First-principles data

Crystal & Symmetry & Case & Method & Remark & Maximum zone-center phonon frequency (no LO-TO splitting) [cm⁻¹] & experiment \\
\hline
Nb2TiC3 & P-3m1 & - & SevenNet-0 (machine-learned potential) & without LO-TO splitting & 583 & - \\
SnCu2Sb & P-6m2, #187 & - & GGA-PBEsol & without LO-TO splitting & 229 & - \\
L12 TaCo3 & Pm-3m, #221 & - & EAM (force field) & without LO-TO splitting & 285 & - \\
CuAl3 & Pm-3m, #221 & - & GGA-PBEsol & without LO-TO splitting & 339 & - \\
TiMo & Pm-3m & - & PET-OMAD-S (machine-learned potential) & without LO-TO splitting & 273 & - \\
RuIr & P-6m2, #187 & - & GGA-PBEsol & without LO-TO splitting & 234 & - \\
ordered Hg0.5Zn0.5Se & P3m1, #156 & - & PET-OMAD-S (machine-learned potential) & without LO-TO splitting & 207 & - \\
cubic perovskite CsCaF3 & Pm-3m & - & GGA-PBE & without LO-TO splitting & 325 & - \\
Ta3Ni & Pm-3m, #221 & - & GGA-PBEsol & without LO-TO splitting & 195 & - \\
AlB2-type yttrium diboride & - & +1% [11-20] uniaxial strain & GGA-PBEsol & without LO-TO splitting & 629 & - \\
w-boron nitride & - & - & PET-OMAD-S (machine-learned potential) & without LO-TO splitting & 1130 & BN (hexagonal, AA' stacking, P63/mmc): highest zone-centre phonon 1367 cm⁻¹ (infrared spectroscopy) \\
TiTaVAl5 & P4/mmm, #123 & - & GGA-PBEsol & without LO-TO splitting & 351 & - \\
hexagonal close-packed rhenium & - & - & GGA-PBE & without LO-TO splitting & 113 & - \\
Cu3Au-type Pt3Pb & - & - & PET-OMAD-S (machine-learned potential) & without LO-TO splitting & 155 & - \\
CaCSe3 & R-3c, #167 & - & MACE-MPA-0 (machine-learned potential) & doubtful: it relaxed to a cell whose proportions differ from the given one's by over 8%; without LO-TO splitting & 650 & - \\
ordered Si0.5Ge0.5 & P-3m1, #164 & - & GGA-PBEsol & without LO-TO splitting & 479 & Si0.5Ge0.5 (diamond-type random alloy, Fd-3m): highest zone-centre phonon 490 cm⁻¹ (film, 300 K, Raman scattering) \\
GaB2N2P & I-4m2, #119 & - & GGA-PBEsol & without LO-TO splitting & 927 & - \\
RuIrGeTi & P4mm, #99 & - & GGA-PBEsol & without LO-TO splitting & 282 & - \\
LiF & Fm-3m & at 6 GPa & GGA-PBEsol & without LO-TO splitting & 369 & LiF (Fm-3m) at ambient pressure: highest zone-centre phonon 305.2 cm⁻¹ \\
ordered Mg0.5Zn0.5O & R-3m, #166 & - & PET-OMAD-S (machine-learned potential) & without LO-TO splitting & 535 & - \\
HfAu2Zn & Fm-3m, #225 & - & GGA-PBEsol & without LO-TO splitting & 130 & - \\
fluorite-type LaH2 & Fm-3m & +3% biaxial strain in the (001) plane, other dimensions held & r²SCAN & without LO-TO splitting & 905 & - \\
bromellite (beryllium monoxide) & - & external pressure of 12 GPa & GGA-PBEsol & without LO-TO splitting & 910 & BeO (bromellite, P63mc) at ambient pressure: highest zone-centre phonon 1097 cm⁻¹ (Raman) \\
Ta3VC4 & Cmmm, #65 & - & SevenNet-l3i5 (machine-learned potential) & without LO-TO splitting & 674 & - \\
hcp metallic silver & - & - & GGA-PBEsol & without LO-TO splitting & 178 & - \\
CaF2 & Fm-3m & - & PBEsol+D3 & without LO-TO splitting & 328 & highest zone-centre phonon 320 cm⁻¹ (fluorite, Raman spectroscopy) \\
CsCl-type YRh & - & - & r²SCAN & without LO-TO splitting & 144 & - \\
Rb2Te & Fm-3m & on the lattice of K2Te & GGA-PBEsol & without LO-TO splitting & 106 & - \\
AuCu2In & P-3m1, #164 & - & PET-MAD-S 1.6 (machine-learned potential) & without LO-TO splitting & 212 & - \\
BaCa2Sb2 & P-3m1 & - & GGA-PBEsol & without LO-TO splitting & 183 & - \\
anatase-type tin(IV) oxide & - & - & PET-OMAD-S (machine-learned potential) & without LO-TO splitting & 719 & SnO2 (rutile, P42/mnm): highest zone-centre phonon 782 cm⁻¹ (single crystal, B2g) \\
B2AsBi & P-4m2, #115 & - & GGA-PBEsol & without LO-TO splitting & 635 & - \\